Simulation summary

With HSE06, we obtain for trigonal magnesium antimonate [P-31m] a magnetization M of 0.00 μ_B/atom. With r2SCAN+rVV10, we obtain for monoclinic CoSr3Sb2O9 [C2/m] a ¹²¹Sb Mössbauer quadrupole coupling of 11.51 mm/s. Calculations on the (113) face of monoclinic Al8Mo3 [C2/m] with r²SCAN yield a surface energy γ of 1.79 J m-2. With r²SCAN, we obtain for the (111) face of tetragonal NdLiSb2 [P4/nmm] a work function φ of 3.75 eV. Calculations on orthorhombic gadolinium chromite with r²SCAN yield a calculated density of 7.67 g/cm³, a ΔE vs. competing phases of -76 meV atom⁻¹ and an energy of cohesion of 6.36 eV/atom. In the lab, GdCrO3 (Pnma) shows a density of 7.662 g/cm³ (perovskite, from unit-cell volume). Calculations on monoclinic TiMnSm2O6 [P21/c] with Slack's formula on r2SCAN+U's elastic constants yield a lattice thermal conductivity at 300 K from the Slack model of 5.6 W/(m·K). With Boltzmann equation in r2SCAN, with H's mass set to 16, we obtain for rhombohedral lithium hexahydroaluminate [R-3] (temperature: 300, mass of: H, mass: 16.0) a relative coherence contribution to the lattice thermal conductivity at 300 K (BTE, r2SCAN, one element's mass changed) of 22.00 %, a r2SCAN BTE 4ph share of heat-carrying phonon scattering at T = 300 K with mass substitution on one element of 10.0 %, a mean free path above which phonons carry half of the heat at 300 K (Boltzmann transport equation, r²SCAN, altered mass for one element) of 21.2 nm, a κ_L along a at 300 K (BTE, r2SCAN, one element's mass modified) of 3.15 W/(m·K), a r2SCAN lattice thermal conductivity κ_lat in the b direction at 300 K from the Boltzmann transport equation with one element's mass altered of 3.15 W/(m·K) and a c-axis lattice thermal conductivity at 300 K from the Boltzmann transport equation in r2SCAN with the atomic mass of one element altered of 3.38 W/(m·K). Calculations on orthorhombic Au3Pr2Sb [Pmm2] with r²SCAN yield an atomic volume of 25.0 Å^3/atom. Calculations on tetragonal InWTi2 [P4/mmm] with Eliashberg theory (on r2SCAN's linear response, with PBEsol's spin-orbit correction) yield an electronic heat capacity coefficient calculated with r2SCAN, after any correction for spin-orbit interaction of 8.95 mJ/(mol K²), an anisotropic Eliashberg T_c (r2SCAN, with any spin-orbit correction) of 1.1 K, an electron-phonon coupling strength from r²SCAN with any correction for spin-orbit interaction of 0.44, an isotropic Eliashberg T_c (r2SCAN, SOC-corrected where applicable) of 0.7 K, a clean-limit λ_L (r2SCAN, SOC-corrected where applicable) of 64 nm and a coherence length ξ of the defect-free superconductor from r2SCAN, with any correction for spin-orbit interaction of 531 nm. Calculations on orthorhombic Pd3B [Pnma] with r²SCAN yield a magnetization M of 0.00 μ_B/atom. With r²SCAN, we obtain for hexagonal GaRuHf [P-62m] a calculated density of 11.73 g/cm³, a ΔE vs. competing phases of 63 meV atom⁻¹, an energy of cohesion of 5.80 eV/atom and a density of states at the Fermi level of 0.68 per eV per atom. Calculations on the (010) surface of HgZn2Te3 [Imm2] with r2SCAN+rVV10 yield an IP of 5.29 eV. With HSE06, we obtain for BiNbO4 [P-1] a calculated bandgap of 3.83 eV. In the lab, it shows a band gap of 3.36 eV (powder, diffuse reflectance). With r²SCAN, we obtain for rhombohedral Cr2Ba3Se6 [R-3c] a largest atomic magnetic moment of 2.98 Bohr magnetons, a saturation magnetisation μ_0M_s of 0.00 T and a ferromagnetic stabilization energy relative to the lowest competing magnetic order of -9 meV per magnetic atom. Calculations on monoclinic Sn9Mg2O13 [C2/m] with r²SCAN yield a spectral width of the transparent region above the lowest plasmon frequency of 0.00 eV, a bandwidth of hyperbolic dispersion of 1.02 eV, a chroma √(a*² + b*²) of 14, a perceptual lightness L* of 67.1, a color coordinate a* of -8 and a b* value of 12. With r²SCAN, we obtain for hexagonal Fe3Ge a modulus of rigidity of 57 GPa and a Young's modulus of 151 GPa. Calculations on tetragonal GaZn2PN4 [I-4] with r²SCAN yield a magnetization M of 0.00 μ_B/atom. With AMSET without the carriers' screening of phonons (r2SCAN's bands fitted to HSE06's, with spin-orbit coupling), we obtain for monoclinic ScSbS3 [P21/m] a fraction of hole scattering due to polar phonons in the pure crystal at 900 K of 96 %, an AMSET p-type PF_best/PF_worst at 900 K and the optimal doping for the best axis of 141.7, a maximum p-type power factor along the best axis at 900 K from AMSET of 9.9 μW/(cm K²), an AMSET electrical conductivity at 900 K for a hole concentration of 10¹⁹ cm⁻³ of 8 S/cm and a μ_h (p = 10¹⁹ cm⁻³, 900 K, AMSET) of 5 cm²/Vs. With r2SCAN+rVV10, we obtain for Ga2ZrF6 [P-3m1] an atomic volume of 18.3 Å^3/atom. With r2SCAN+rVV10, we obtain for cubic ordered Ga0.875Al0.125Sb [F-43m] a modulus of rigidity of 34 GPa and a Young's modulus of 86 GPa. Calculations on orthorhombic Gd4NaS5 [Immm] (temperature: 300, mass of: S, mass: 128.0) with Boltzmann equation in r2SCAN, with S's mass set to 128 yield a mean relative phonon linewidth at 300 K (BTE, r2SCAN, one element's mass changed) of 1.22 %, a relative coherence contribution to the lattice thermal conductivity at 300 K (BTE, r2SCAN, one element's mass changed) of 1.20 %, a r2SCAN BTE 4ph share of heat-carrying phonon scattering at T = 300 K with mass substitution on one element of 9.9 % and a mean free path above which phonons carry half of the heat at 300 K (Boltzmann transport equation, r²SCAN, altered mass for one element) of 74.3 nm. With PBEsol with the coupling to phonons, we obtain for BaSn3 [P63/mmc] an electronic specific heat coefficient γ of 6.40 mJ/(mol K²). With r²SCAN, we obtain for the (21-31) face of rhombohedral GaSc3O6 [R-3] a surface energy γ of 1.40 J m-2. Calculations on tetragonal GaMg2CuSe4 [I-4] (temperature: 600, bands: hse06, carriers: electrons, doping: 19) with AMSET without the carriers' screening of phonons (r2SCAN's bands fitted to HSE06's, with spin-orbit coupling) yield an electron mobility at 600 K (AMSET) of 116 cm²/Vs, a second-best-axis μ_n at 600 K computed with AMSET of 113 cm²/Vs, a fraction of electron scattering due to polar phonons in the pure crystal at 600 K of 96 %, a polar optical phonon scattering rate of electrons in the pure crystal at 600 K of 73.6 per ps, an AMSET-calculated mobility at 600 K for an electron concentration of 10¹⁹ cm⁻³ of 82 cm²/Vs and an AMSET n-type conductivity at 600 K for n = 10¹⁹ cm⁻³ of 131 S/cm.